With r²SCAN, we obtain for YNi (space group P63/mmc) a volume of 20.6 Å^3/atom. In the lab, YNi (Pnma) shows a volume of 20.34 Å³/atom (diffraction).
Calculations on Zr8Rh2FeNi (space group P422) (1 + 1 superlattice) with PBEsol+DMFT yield a largest persistent d-electron local moment in the paramagnet of 0.323 Bohr magnetons, a largest equal-time local magnetic moment of any d shell of 1.791 Bohr magnetons and a quasiparticle mass enhancement factor m*/m_b of 1.071.
With PBEsol, we obtain for LaFe2Sn2 (space group I4/mmm) an E_form of -0.20 eV atom⁻¹.
Calculations on HfTaTe2Se2 (space group Cm) with vdW-DF3-opt1 yield a calculated bandgap energy of 0.00 eV.
With SevenNet-0 (machine-learned potential), we obtain for LaYFe2C4 (space group P1) (2 + 2 superlattice) an E_form of -0.32 eV atom⁻¹.
Calculations on MgMnW2O8 (space group P2) (1 + 1 superlattice) with r²SCAN (remark: not the ground state) yield a volume of 11.2 Å^3/atom.
Calculations on HfNbS2Te2 (space group P3m1) with LAK yield a calculated bandgap energy of 0.00 eV.
Calculations on ordered In2Se0.5S0.5 (space group R3m) (1 + 1 superlattice) with optB86b-vdW yield a calculated bandgap energy of 0.00 eV.
Calculations on Sc3CuPt (space group P2/m) (1 + 1 superlattice) with PBEsol yield an E_form of -0.56 eV atom⁻¹.
Calculations on ordered NiZr0.5Ti0.5 (space group C2/m) (2 + 2 superlattice) with PBEsol yield a volume of 14.8 Å^3/atom.
Calculations on ordered Mg0.5Zn0.5Se (space group Cmmm) (1 + 1 superlattice) with HSE12 yield a calculated bandgap energy of 3.23 eV.
Calculations on LiLuPdSi (space group F-43m) with LDA yield a CBM effective mass of 0.43 m0.
Calculations on CrMoAs4 (space group P-6m2) (1 + 1 superlattice) with MACE-MPA-0 (machine-learned potential) (remark: doubtful: it relaxed to a cell whose proportions differ from the given one's by over 8%) yield a Debye temperature from elastic constants of 267.3 K.
Calculations on L12 Pt3Pb with r²SCAN yield an E_form of -0.12 eV atom⁻¹.
With PBEsol, we obtain for La2CoPdGe4Si2 (space group P4mm) (1 + 1 superlattice) an E_form of -0.72 eV atom⁻¹.
With HSE06, we obtain for FeRuAlP (space group Pmm2) (1 + 1 superlattice) (remark: doubtful: the cell isn't fully relaxed) a density of states within about 0.4 eV of the Fermi energy of 0.290 states/eV per atom, a spin polarisation in the vicinity of the Fermi level of -18.23 % and a maximum atom-resolved spin moment of 2.827 Bohr magnetons.
Calculations on Ca2Ir2In (space group Immm) with SOGGA11 (remark: doubtful: it includes the strain energy of another functional's geometry) yield an E_form of -0.40 eV atom⁻¹.
Calculations on CuNiZn2Ge (space group P2/m) (1 + 1 superlattice) with optB88-vdW yield a calculated bandgap energy of 0.00 eV.
With PBEsol, we obtain for IrCo4 (space group I4/m) a calculated bandgap energy of 0.00 eV.
Calculations on tetragonal potassium metaniobate with HSE06 yield a photon energy at which the absorption coefficient reaches 10 μm⁻¹ of 4.069 eV, a R(589 nm) of 13.32 %, a real refractive index (589 nm) of 2.150, a k at 589 nm of 0.000, a real refractive index (193 nm) of 2.449 and a k at 193 nm of 1.225. Measurements on KNbO3 (Amm2) find a refractive index of 2.3.
With HSE06, we obtain for A15 V3Pt (space group Pm-3n) a density of states within about 0.4 eV of the Fermi energy of 0.778 states/eV per atom.
Calculations on Co2NiCuIn4 (space group Pmm2) with HSE06 yield a magnetization M of 0.42 μ_B/atom.
Calculations on YLuAg2Te4 (space group P-3m1) (1 + 1 superlattice) with PBEsol yield an E_form of -0.86 eV atom⁻¹.
With OFR2, we obtain for LaNiSnGe (space group Cmcm) a density of states within about 0.4 eV of the Fermi energy of 0.436 states/eV per atom.
With PBEsol, we obtain for ordered Zr0.5Ti0.5Mn2 (space group F-43m) a volume of 13.1 Å^3/atom.
With vdW-DF2, we obtain for V5Cu (space group P4/mmm) (remark: doubtful: it includes the strain energy of another functional's geometry) an E_form of 0.09 eV atom⁻¹.
Calculations on an atomically thin sheet of ZrSeHI (two layers, turned 180°, Se over I) with rev-vdW-DF2 (remark: doubtful) yield an ionisation energy of 3.18 eV.
With r²SCAN, we obtain for rutile NbO2 (space group P42/mnm) an E_form of -2.80 eV atom⁻¹. In the lab, NbO2 (P42/mnm) shows a formation enthalpy of -797 kJ/mol (rutile type).
With LDA, we obtain for Zr4CoRh (space group P4/mmm) (1 + 1 superlattice) a density of states within about 0.4 eV of the Fermi energy of 1.069 states/eV per atom, a maximum atom-resolved spin moment of 0.000 Bohr magnetons and a spin polarisation in the vicinity of the Fermi level of -1.68 %.
Calculations on CuInSeS (space group Pmm2) (1 + 1 superlattice) with PET-MAD-S 1.6 (machine-learned potential) yield an E_form of -0.60 eV atom⁻¹.
With HSE06, we obtain for K6OS2 (space group P-3m1) a hole effective mass m_h* harmonically averaged over directions of 1.443 m0 and a median photon energy of the optical transitions of 7.322 eV.
Calculations on BeHgGe2As4 (space group I-4) with MACE-MPA-0 (machine-learned potential) yield an arithmetic mean of the Voigt and Reuss shear moduli of 24.00 GPa, a Hill-averaged Young's modulus of 63.76 GPa, a C11 of 82.67 GPa, a C12 of 51.32 GPa, a C13 of 50.54 GPa and a C33 of 85.94 GPa.